First-principles data

| Crystal | Symmetry | System | experiment | Method | Remark | Result |
|---|---|---|---|---|---|---|
| FeAlGe | P4/nmm | strained +4.5% in shear between [110] and [001] | - | HSE06 | without LO-TO splitting | highest optical phonon frequency at Γ 378 cm⁻¹ |
| ScTi2N3 | P-3m1 | on the lattice of ScHf2N3 | - | r2SCAN | - | average DOS within approximately ±0.2 eV of the Fermi level 0.375 states/eV per atom; free-carrier plasma energy averaged over all directions 4.354 eV; in-plane Drude plasma frequency 4.957 eV; unscreened plasma frequency along c 2.784 eV; (ρλ)_avg over directions 13.32 10⁻¹⁶ Ω m²; in-plane ρ0 × λ (⊥ c) 10.45 10⁻¹⁶ Ω m² |
| Ca2CdI6 | P-31m | - | - | r2SCAN+D4 | doubtful | electron band mass 0.60 m_e |
| CsMg4PAs2 | P4/mmm | - | - | HISS | without LO-TO splitting | highest optical phonon frequency at Γ 330 cm⁻¹ |
| AgScSe2 | R-3m | - | - | LDA | without LO-TO splitting | highest optical phonon frequency at Γ 242 cm⁻¹ |
| NbSe2Cl2 | C2/m | - | - | r2SCAN+D3(BJ) | - | ΔHf -1.15 eV per atom |
| Ba2MgInZn2Ga4 | C222 | biaxially strained by -1.5% in the (001) plane | - | PBEsol | - | lowest optical-branch frequency at the BZ center (negative for an imaginary mode) 54.81 cm⁻¹ |
| In2AlPSb2 | I-4m2 | - | - | PBEsol+D3 | - | electron band mass 0.04 m_e |
| MgAl2S4 | R-3m | - | MgAl2S4 (Pnma): band gap = 4.33 eV (single crystal, 13 K, optical absorption) | HSE06+D3(BJ) | - | calculated energy band gap 2.95 eV |
| K2OsO2Br3Cl | Fmm2 | - | - | RS-DDH | - | calculated energy band gap 4.59 eV |
| AgAlSiS4 | I-4 | biaxially strained by +0.5% in the (001) plane | - | r2SCAN | - | lattice parameter along the a axis 5.761 Å; length of lattice vector c 9.366 Å; crystal density 3.111 g/cm³; average nearest-neighbor distance ⟨dNN⟩ 2.213 Å; minimum first-shell distance around Si 2.134 Å; first-shell Si bond distance (max.) 2.134 Å |
| CsNaZn2P2 | P-3m1 | - | - | PBEsol | - | volume per atom 23.3 Å³ per atom |